First-principles data

Q: What does PBE give for alpha-quartz SiO2 (P3221) (+3% uniaxial strain along [1-100], other dimensions held) (remark: without LO-TO splitting)?
A: The highest zone-center phonon is 1137 cm⁻¹.
In the lab, unstrained SiO2 (P3221) shows a highest zone-centre phonon of 1157 cm⁻¹ (1.5 K, infrared reflectivity fit).

Task: estimate the PET-OMat-S (machine-learned potential) result for CaPd2P2 (I4/mmm) (+2% biaxial strain in the (001) plane) (remark: without LO-TO splitting).
Answer: highest zone-center phonon 418 cm⁻¹

Q: What does SevenNet-l3i5 (machine-learned potential) give for Sn2GeSi5 (Pm) (remark: without LO-TO splitting)?
A: The highest zone-center phonon is 421 cm⁻¹.

Q: What does MACE-MPA-0+D3(BJ) (machine-learned potential) give for zinc tin trioxide (ZnSnO3) (P2/c) (-3% biaxial strain in the (001) plane, other dimensions held) (remark: without LO-TO splitting)?
A: The highest zone-center phonon is 677 cm⁻¹.

Task: estimate the PET-MAD-S 1.6 (machine-learned potential) result for HfZr3N4 (R-3m) (remark: without LO-TO splitting).
Answer: highest zone-center phonon 494 cm⁻¹

Task: estimate the PET-OMat-S (machine-learned potential) result for PbZn2N2 (P2/m) (remark: without LO-TO splitting).
Answer: highest zone-center phonon 631 cm⁻¹

Q: What does PET-OMat-S (machine-learned potential) give for Ti2AlC MAX phase (P6_3/mmc) (at 9 GPa) (remark: without LO-TO splitting)?
A: The highest zone-center phonon is 688 cm⁻¹.

Task: estimate the PBE result for CsRbGeI6 (F-43m) (on the lattice of CsRbSnI6) (remark: without LO-TO splitting).
Answer: highest zone-center phonon 153 cm⁻¹

Task: estimate the MACE-MPA-0 (machine-learned potential) result for ScPb2NbO6 (Amm2) (remark: without LO-TO splitting).
Answer: highest zone-center phonon 696 cm⁻¹

Task: estimate the PBEsol result for SrTiN2 (P4/nmm) (remark: without LO-TO splitting).
Answer: highest zone-center phonon 812 cm⁻¹

Task: estimate the PBE+D3(BJ) result for Sn2Cu (Fm-3m) (remark: without LO-TO splitting).
Answer: highest zone-center phonon 136 cm⁻¹

Q: What does PBEsol give for fluorite-type nickel disilicide (remark: without LO-TO splitting)?
A: The highest zone-center phonon is 330 cm⁻¹.

Q: What does PET-MAD-S 1.6 (machine-learned potential) give for CdHgS2 (P3m1) (+1% uniaxial strain along [0001]) (remark: without LO-TO splitting)?
A: The highest zone-center phonon is 288 cm⁻¹.

Q: What does PET-MAD-S 1.6 (machine-learned potential) give for SiGe (P3m1) (at 2 GPa) (remark: without LO-TO splitting)?
A: The highest zone-center phonon is 498 cm⁻¹.
When Si0.5Ge0.5 (diamond-type random alloy, Fd-3m) is measured, the highest zone-centre phonon is 490 cm⁻¹ (film, 300 K, Raman scattering).

Task: estimate the PBE result for InAlPAs (Pmm2) (at 1.5 GPa) (remark: without LO-TO splitting).
Answer: highest zone-center phonon 398 cm⁻¹

Task: estimate the r²SCAN result for zinc-blende magnesium monosulfide (+0.75% uniaxial strain along [111]) (remark: without LO-TO splitting).
Answer: highest zone-center phonon 335 cm⁻¹
When unstrained MgS (Fm-3m) is measured, the highest zone-centre phonon is 240 cm⁻¹ (infrared spectroscopy).

Task: estimate the r²SCAN result for oldhamite (calcium monosulfide) (remark: without LO-TO splitting).
Answer: highest zone-center phonon 231 cm⁻¹
Measurements on CaS (Fm-3m) find a highest zone-centre phonon of 232 cm⁻¹ (infrared spectroscopy).

Q: What does MACE-MPA-0 (machine-learned potential) give for YGaN2 (P4/mmm) (remark: without LO-TO splitting)?
A: The highest zone-center phonon is 518 cm⁻¹.

Task: estimate the PBE result for magnesium silicon nitride (MgSiN2) (P3m1) (remark: without LO-TO splitting).
Answer: highest zone-center phonon 1026 cm⁻¹
Experiment gives MgSiN2 (wurtzite-derived orthorhombic, Pna21) a highest zone-centre phonon of 1026 cm⁻¹ (powder, Raman).

Task: estimate the PBEsol result for rock-salt SnP (Fm-3m) (+1.5% uniaxial strain along [001]) (remark: without LO-TO splitting).
Answer: highest zone-center phonon 149 cm⁻¹

Q: What does PET-MAD-S 1.6 (machine-learned potential) give for PbSi3CGe3 (Cm) (remark: without LO-TO splitting)?
A: The highest zone-center phonon is 720 cm⁻¹.

Q: What does PET-OMAD-S (machine-learned potential) give for Nb6BiSb (Pm-3) (remark: without LO-TO splitting)?
A: The highest zone-center phonon is 224 cm⁻¹.

Q: What does SevenNet-0 (machine-learned potential) give for BaPbZrNbO6 (P4mm) (remark: without LO-TO splitting)?
A: The highest zone-center phonon is 625 cm⁻¹.

Q: What does SevenNet-0 (machine-learned potential) give for CdMnTe2 (P3m1) (remark: not the ground state; without LO-TO splitting)?
A: The highest zone-center phonon is 165 cm⁻¹.